Calculations on rhombohedral ZnGaAsS (#160) ((0001) biaxial strain, ε_∥ = +1.6%, ε_⊥ = 0) with r²SCAN+D3(BJ)-ATM yield a calculated lowest direct band-gap energy E_dir of 1.438 eV.
Calculations on orthorhombic barium dititanate (#62) ((100) in-plane biaxial strain of +1.5%) with HSE06 hybrid DFT yield a calculated lowest direct band-gap energy E_dir of 4.678 eV.
With r²SCAN+D3(BJ), we obtain for tetragonal CH4As2O (#113) (pressurized to 3 GPa) a calculated lowest direct band-gap energy E_dir of 1.328 eV.
With HSE06+D3(BJ), we obtain for rhombohedral Hf2PtSe6 (#148) a calculated lowest direct band-gap energy E_dir of 1.703 eV.
Calculations on monoclinic Ag4AlGa3S8 (#5) with HSE06 hybrid DFT yield a calculated lowest direct band-gap energy E_dir of 2.476 eV and a m_h* (harmonic average over directions) of 0.644 m₀.
Calculations on alpha-sodium carbonate ((0001) in-plane biaxial strain of -0.5%) with M06-SX yield a calculated lowest direct band-gap energy E_dir of 5.293 eV.
Calculations on orthorhombic TlSbF8 (#38) with r2SCAN meta-GGA yield a calculated lowest direct band-gap energy E_dir of 2.182 eV.
With GW (G0W0@HSE06), we obtain for MoF6 (Im-3m) (at 6 GPa) a calculated lowest direct band-gap energy E_dir of 8.719 eV.
In the lab, GaAs0.75Sb0.25 (alloy, F-43m) shows a band gap of 1.08 eV (film, 300 K, photoemission). Calculations on hexagonal Ga4SbAs3 (#186) with HSE06 hybrid DFT yield a calculated lowest direct band-gap energy E_dir of 0.914 eV.
With GW (G0W0@HSE06), we obtain for cubic Ag2HfTeO6 (#225) a calculated lowest direct band-gap energy E_dir of 3.900 eV.
Calculations on KAgO2 (Cmcm) with HSE06 hybrid DFT yield a calculated lowest direct band-gap energy E_dir of 3.152 eV and an energy relative to the Pmmm phase of -27.30 meV per atom.
With DFT-LDA, we obtain for orthorhombic Rb2Li2ZrS4 (#21) a calculated lowest direct band-gap energy E_dir of 2.783 eV.
With DFT-LDA, we obtain for monoclinic Al6AsP5 (#8) (uniaxial [001] strain of +1%) a calculated lowest direct band-gap energy E_dir of 1.697 eV.
Calculations on rhombohedral In2Ga3Al2P7 (#160) ([1-100] axis strained by +1.5%, remaining dimensions unchanged) with HSE06 hybrid DFT yield a calculated lowest direct band-gap energy E_dir of 1.852 eV.
With evGW0@r²SCAN, we obtain for Rb3NbO4 (I-42m) a calculated lowest direct band-gap energy E_dir of 5.382 eV.
With HSE06+D3, we obtain for monoclinic C6H11Cl3O2 (#14) (pressurized to 2 GPa) a calculated lowest direct band-gap energy E_dir of 7.478 eV.
With HSE06 hybrid DFT, we obtain for triclinic TeSe3O (#1) (uniaxial [010] strain of +4.5%) a calculated lowest direct band-gap energy E_dir of 1.952 eV.
Calculations on orthorhombic MgGa2SnN4 (#25) with HSE12 yield a calculated lowest direct band-gap energy E_dir of 2.101 eV.
Calculations on SrAlGeH (P3m1) (-1% biaxial strain in the (10-10) plane) with HSE06@PBE yield a calculated lowest direct band-gap energy E_dir of 1.731 eV.
Calculations on Pb4CdSeTe4 (I4/mmm) with SCAN yield a calculated lowest direct band-gap energy E_dir of 0.994 eV.
With HSE06 hybrid DFT, we obtain for Li4OBr2 (I4/mmm) (+1% biaxial strain in the (110) plane) a calculated lowest direct band-gap energy E_dir of 6.113 eV and a m_h* (harmonic average over directions) of 2.261 m₀.
Calculations on C2H6Cl5SeTa (Cmc21) with HSE06+D3(BJ) yield a calculated lowest direct band-gap energy E_dir of 3.245 eV.
Calculations on orthorhombic Ga2BN3 (#44) (pressurized to 2.5 GPa) with DD-RSH-CAM yield a calculated lowest direct band-gap energy E_dir of 4.684 eV.
Calculations on monoclinic Cu4Zn2SiGeSe6Te2 (#6) ([010]–[100] shear strain: +1.8%) with HSE06 hybrid DFT yield a calculated lowest direct band-gap energy E_dir of 0.892 eV, a strain energy per atom of 0.784 meV per atom and a shear stress component of 0.599 GPa.
With CAM-B3LYP, we obtain for trigonal Al2Ga2P3As (#156) a calculated lowest direct band-gap energy E_dir of 4.954 eV and a median ħω of optical transitions of 8.238 eV.
With GLLB-SC, we obtain for monoclinic PbHfSiO5 (#15) ((100) in-plane biaxial strain of +1.5%) a calculated lowest direct band-gap energy E_dir of 6.149 eV.
Calculations on orthorhombic Ga2BPAs2 (#44) with HSE06 hybrid DFT yield a calculated lowest direct band-gap energy E_dir of 1.365 eV.
Calculations on a two-dimensional crystal of GaB3N2P2 (-1% in-plane uniaxial strain perpendicular to the shortest lattice vector) with GFN1-xTB (tight binding) yield a calculated lowest direct band-gap energy E_dir of 1.564 eV.
With HSEsol, we obtain for CsAcSe2 (P63/mmc) (on the lattice of CsAcTe2) a calculated lowest direct band-gap energy E_dir of 3.053 eV.
With DSH, we obtain for monoclinic zinc tungstate (#13) (pressurized to 5 GPa) a calculated lowest direct band-gap energy E_dir of 5.271 eV.
Calculations on orthorhombic C5H5BrClN (#29) (pressurized to 2 GPa) with PBEsol+D3 yield a calculated lowest direct band-gap energy E_dir of 2.536 eV.
When La3Au3Sb4 (I-43d) is measured, the smallest direct gap is 0.7 eV (polycrystal, optical reflectivity). With HSE06 hybrid DFT, we obtain for La3Au3Sb4 (I-43d) a calculated lowest direct band-gap energy E_dir of 1.022 eV.